Calculated properties

- RhO2H [Pmn2_1]: DFT-r2SCAN volume 8.2 Å3/atom
- half-Heusler SnIrTi: DFT-r2SCAN volume 19.6 Å3/atom
- HgSr2As2 [Ibam]: DFT-r2SCAN net spin moment 0.00 μB/atom
- TlKO2 [I4/mcm]: DFT-HSE06 calculated band gap 2.10 eV
- Bi2La [Cmcm]: r2SCAN+rVV10 volume 31.9 Å3/atom
- Fe4Ni5Ge3 [P4/mmm]: DFT-r2SCAN bulk elastic modulus 175 GPa
- Ho4O7BCl [P2_1/c]: r2SCAN+rVV10 shear modulus G 54 GPa, tensile modulus 143 GPa
- FeCu3Tl2Se4 [Cmme]: DFT-r2SCAN mass density 7.42 g/cc, energy above the convex hull of competing phases -5 meV atom⁻¹, atomisation energy per atom 3.42 eV/atom, electronic density of states at the Fermi level N(E_F) 0.37 per eV per atom [lab value: FeCu3Tl2Se4 (bukovite, I4/mmm): density = 7.4 g/cm³ (calculated from X-ray cell)]
- TlZrF5 [P21/c]: an optimally tuned hybrid with spin-orbit coupling calculated band gap 7.80 eV
- VSbO4 [I4_1md], element: V: PBEsol+U+V (U and V by linear response) PBEsol+U+V band gap 1.55 eV
- Ni4CaSi2 [I4/mcm]: DFT-r2SCAN mass density 5.89 g/cc, energy above the convex hull of competing phases 27 meV atom⁻¹, atomisation energy per atom 4.80 eV/atom, electronic density of states at the Fermi level N(E_F) 0.45 per eV per atom
- Tc3S2Br5 [R3]: r2SCAN+rVV10 formation energy per atom -0.63 eV/atom
- CdEuSi [P-62m]: DFT-r2SCAN bulk elastic modulus 56 GPa
- CuNaO2 [P4/mmm]: DFT-PBE largest atom-resolved magnetic moment 0.26 Bohr magnetons, μ_0M_s 0.18 T, absolute value of the spin polarization at E_F 71 %, energy of the lowest non-ferromagnetic order relative to the ferromagnetic state 7.7 meV per magnetic atom
- FeAsO4 [P-42_1m]: r2SCAN+U volume 9.8 Å3/atom [lab value: FeAsO4 (P21/c): volume = 12.36 Å³/atom (diffraction)]
- 1T-MnLi2O2: r2SCAN+rVV10 largest atom-resolved magnetic moment 4.21 Bohr magnetons, μ_0M_s 0.00 T, energy of the lowest non-ferromagnetic order relative to the ferromagnetic state -35 meV per magnetic atom
- CdSeO4 [Cmcm]: DFT-r2SCAN volume 14.3 Å3/atom
- CuOHF [P2_1]: r2SCAN+rVV10 largest atom-resolved magnetic moment 0.68 Bohr magnetons, μ_0M_s 0.00 T, energy of the lowest non-ferromagnetic order relative to the ferromagnetic state -21 meV per magnetic atom
- Li3NaCl4 [I-42m]: HSEsol calculated direct band gap 6.83 eV, mass density 1.75 g/cc
- Cr6Be7 [R-3m]: DFT-PBE volume 9.4 Å3/atom
- Ga2TlF9 [P321]: r2SCAN+rVV10 shear modulus G 32 GPa, tensile modulus 79 GPa
- Ba3Co2O8 [P2/m]: r2SCAN+U calculated direct band gap 0.69 eV
- Mg2NCl [R3m]: DFT-r2SCAN mass density 2.84 g/cc, energy above the convex hull of competing phases 71 meV atom⁻¹, atomisation energy per atom 3.69 eV/atom
- FeCaLiF6 [P312]: DFT-r2SCAN (remark: the magnetic order is undecided) largest atom-resolved magnetic moment 4.04 Bohr magnetons, μ_0M_s 0.00 T, energy of the lowest non-ferromagnetic order relative to the ferromagnetic state 0.0 meV per magnetic atom